DFT results

We ran TPSS on ordered Mo0.25W0.75 (Fm-3m, no. 225) (remark: doubtful: the k-mesh, or the interpolation on it, may be too coarse) and found that its electronic DOS in a window of about ±0.2 eV centered on the Fermi energy is 0.501 states/eV per atom and its mean carrier speed at the Fermi energy is 5.301 10⁵ m/s.
When Ti2NbVN4 (R3m, no. 160) (under biaxial strain of -3% in the (10-10) plane) is calculated with DFT-PBEsol, the cell length a is 3.015 Å, the unit-cell edge length c is 28.45 Å, the density ρ is 6.770 g/cm3, the average nearest-neighbor distance is 2.054 Å, the d_min(N–first shell) is 2.016 Å and the distance from N to its farthest first-shell neighbor is 2.161 Å.
We ran HSE03 on a sheet of W2MoS6 (uniaxial ε = +1.2% along the shortest lattice translation) and found that its ionization potential (IP) is 6.10 eV.
When MgZnSi2O6 (Cm) is calculated with rigid-ion Morse (force field), the average volume per atom is 10.0 Å^3/atom.
When AlB2 (P6/mmm) (-1.5% biaxial strain in the (0001) plane) is calculated with MACE-MPA-0 (machine-learned potential), the total energy per atom referenced to zero strain is 6.297 meV atom⁻¹ and the average of the two in-plane principal stresses (tension taken as positive) is -8.321 GPa.
We ran PBE+U on nickel oxide (R-3m, no. 166) and found that its single-crystal elastic constant C44 is 103.5 GPa, its largest local spin magnetic moment μ_spin is 1.669 μ_B, its ν_VRH is 0.277, its polycrystalline P-wave velocity is 7.037 km/s, its v_t (polycrystal) is 3.909 km/s and its elastic Debye temperature θ_D is 612.5 K. Experimentally, NiO (R-3m) has an ordered moment of 2 μB (rhombohedral, for Ni, neutron diffraction), a Poisson's ratio of 0.28 (single crystal, 298 K, Voigt-Reuss-Hill average of measured pseudocubic elastic constants), a longitudinal speed of sound of 6.58 km/s (trigonal, single crystal, 296 K, Hill average from single-crystal constants, ultrasonic pulse), a transverse speed of sound of 3.614 km/s (trigonal, single crystal, 300 K, Hill average from single-crystal constants, ultrasonic pulse) and a Debye temperature of 571.8 K (trigonal, single crystal, 300 K, from elastic constants, ultrasonic pulse).
We ran MACE-MPA-0 (machine-learned potential) on Ti3Mo (Fm-3m, no. 225) and found that its formation enthalpy is 0.00 eV/atom.
When niobium disulfide (P-3m1, no. 164) is calculated with DFT (LDA), the frequency of the lowest Γ-point optical mode (negative values denote imaginary frequencies) is 234.9 cm⁻¹.
When Zn2Sn2P3As (C2, no. 5) (under biaxial strain of +2% in the (010) plane) is calculated with DFT-PBEsol, the average volume per atom is 23.3 Å^3/atom.
When AgCu5Sn2 (Pm) is calculated with DFT (LDA), the d_min(Ag–first shell) is 2.623 Å and the distance from Ag to its farthest first-shell neighbor is 2.922 Å.
We ran MS2 on Hf3Si3N8 (P31c, no. 159) (cell parameters taken from Ge3Si3N8) and found that its CBM effective mass is 1.12 m_0.
When Be (P63/mmc) is calculated with DFT-PBEsol, the direction-averaged Drude plasma frequency is 5.600 eV, the basal-plane Drude plasma energy ħω_p is 5.989 eV, the intraband plasma frequency ω_p (E ∥ c) is 4.727 eV, the ρ_0λ averaged over transport directions is 19.77 10⁻¹⁶ Ω m², the resistivity–mean free path product in the basal plane is 17.73 10⁻¹⁶ Ω m² and the c-axis resistivity–mean free path product is 25.69 10⁻¹⁶ Ω m².
We ran DFT-PBEsol on MgAu2PbSn2 (R3m, no. 160) and found that its cell length a is 4.599 Å, its unit-cell edge length c is 23.84 Å, its density ρ is 9.841 g/cm3 and its average nearest-neighbor distance is 2.798 Å.
When Sb3Al3PAs5 (P3m1, no. 156) is calculated with DFT (LDA), the density ρ is 4.489 g/cm3, the average nearest-neighbor distance is 2.512 Å, the cell length a is 3.939 Å, the unit-cell edge length c is 23.45 Å and the ⟨d⟩ from the Sb site to its 4 NNs is 2.813 Å.
We ran DFT-PBEsol on CsCl-type LuAu and found that its average volume per atom is 21.1 Å^3/atom. Experiment gives it a volume of 21.35 Å³/atom (diffraction).
We ran PBE+D3(BJ) on Sn3ZnO4 (Pmm2, no. 25) (under biaxial strain of +2% in the (001) plane) and found that its total energy per atom referenced to zero strain is 5.836 meV atom⁻¹ and its average of the two in-plane principal stresses (tension taken as positive) is 2.821 GPa.
When Th2N2BrCl (P21/m, no. 11) (under biaxial strain of -1.5% in the (001) plane) is calculated with PBE0, the calculated E_g (direct) is 4.520 eV.
We ran MACE-MPA-0 (machine-learned potential) on Ga2PC2 (I4/mmm, no. 139) (remark: doubtful: it relaxed to a cell whose proportions differ from the given one's by over 8%) and found that its frequency of the lowest Γ-point optical mode (negative values denote imaginary frequencies) is -206.2 cm⁻¹.
We ran hybrid DFT (HSE06) on BiAlO3 (R3m) and found that its calculated E_g (direct) is 4.162 eV.
When ZrW2Mo (P2/m, no. 10) (at a pressure of 10 GPa) is calculated with SCAN, the electronic DOS in a window of about ±0.2 eV centered on the Fermi energy is 0.714 states/eV per atom and the mean carrier speed at the Fermi energy is 5.321 10⁵ m/s.
We ran PET-MAD-S 1.6 (machine-learned potential) on NaSn (P4/mmm, no. 123) and found that its average volume per atom is 25.7 Å^3/atom. Experimentally, NaSn (I41/acd) has a volume of 29.85 Å³/atom (295 K, diffraction).
We ran DFT-PBEsol on AlGaO3 (R3c, no. 161) (under biaxial strain of +2% in the (11-20) plane) (remark: without LO-TO splitting) and found that its maximum zone-center phonon frequency (no LO-TO splitting) is 685 cm⁻¹.
We ran DFT (r2SCAN) on chalcopyrite AgAlSe2 (I-42d) and found that its frequency of the lowest Γ-point optical mode (negative values denote imaginary frequencies) is 27.80 cm⁻¹.
We ran PBE+D3 on In2GaAlO6 (P-6m2, no. 187) (under biaxial strain of -1.5% in the (0001) plane) and found that its calculated E_g (direct) is 2.304 eV.
When Li4EuPt (Pmma) is calculated with PBE+U, the formation enthalpy is -0.30 eV/atom.
When ZrWC2 (P-6m2, no. 187) (under biaxial strain of +2% in the (0001) plane) is calculated with DFT (r2SCAN), the electronic DOS in a window of about ±0.2 eV centered on the Fermi energy is 0.577 states/eV per atom, the mean carrier speed at the Fermi energy is 2.949 10⁵ m/s, the total energy per atom referenced to zero strain is 17.58 meV atom⁻¹ and the average of the two in-plane principal stresses (tension taken as positive) is 11.37 GPa.
When TiGeO4 (Cmmm, no. 65) (at a pressure of 2.5 GPa) is calculated with GW (G₀W₀@PBEsol), the calculated E_g (direct) is 2.996 eV.
When YRe2SiC (Cmcm, no. 63) (-1.5% uniaxial strain parallel to [100]) is calculated with DFT-PBEsol, the cell length a is 3.855 Å, the b-axis lattice constant is 10.84 Å, the unit-cell edge length c is 7.270 Å, the density ρ is 10.96 g/cm3, the average nearest-neighbor distance is 2.188 Å and the d_min(C–first shell) is 1.932 Å.
We ran WC on BaPbZr2O6 (P4/mmm, no. 123) (at a pressure of 3 GPa) and found that its calculated E_g (direct) is 3.476 eV.
We ran GFN1-xTB (tight binding) on InGaAl2P4 (R3m, no. 160) (under biaxial strain of -2% in the (0001) plane) and found that its total energy per atom referenced to zero strain is 8.553 meV atom⁻¹ and its average of the two in-plane principal stresses (tension taken as positive) is -3.103 GPa.
When TiTaAl6 (Cmmm, no. 65) (under biaxial strain of -3% in the (010) plane) is calculated with EAM (force field), the total energy per atom referenced to zero strain is 7.664 meV atom⁻¹ and the average of the two in-plane principal stresses (tension taken as positive) is -2.606 GPa.
We ran DFT (LDA) on In2PAs (P-4m2) (+4.5% uniaxial strain along [001]) and found that its total energy per atom referenced to zero strain is 9.369 meV atom⁻¹ and its σ (uniaxial, tension positive) is 2.688 GPa.